GeSi5C6 in P3m1 / PET-OMat-S (machine-learned potential) / atomic volume 10.8 Å3/atom
CaZr2Ir2 in I4/mmm / rev-vdW-DF2 / atomic volume 22.3 Å3/atom
In3PS3 in Cm, on the lattice of In3AsS3 / DFT-HSE06 / theoretical bandgap 1.35 eV
ordered Cd0.75Zn0.25Se in R3m, 4 GPa / DFT-HSE06 / atomic volume 25.7 Å3/atom
TaPt2Al in P4/mmm / vdW-DF3-opt1 (remark: without LO-TO splitting) / highest-frequency Γ mode without LO–TO splitting 307 cm⁻¹
Al3B2NP4 in R3m / HISS / theoretical Eg (direct) 1.273 eV
MgCdSi2As4 in I-4 / DFT-HSE06 / theoretical bandgap 1.91 eV
B2 NiMn in Pm-3m, -1.6% uniaxial strain along [110] / HSEsol / magnetic moment 2.50 μB per atom
ordered WNbGe0.5Si3.5 in P4mm / r2SCAN+SOC / DOS within ~0.4 eV of EF 0.234 states/eV per atom
LaNdRh4Pt6 in Immm / PBEsol+U / theoretical bandgap 0.00 eV
indium metal in Cmcm / DFT (LDA) / atomic volume 24.5 Å3/atom; vs observed: In (I4/mmm): volume = 26.02 Å³/atom (diffraction)
ordered GaP0.8Sb0.2 in Imm2, biaxial ε∥ = +1%, (100) plane / mBEEF / theoretical Eg (direct) 0.891 eV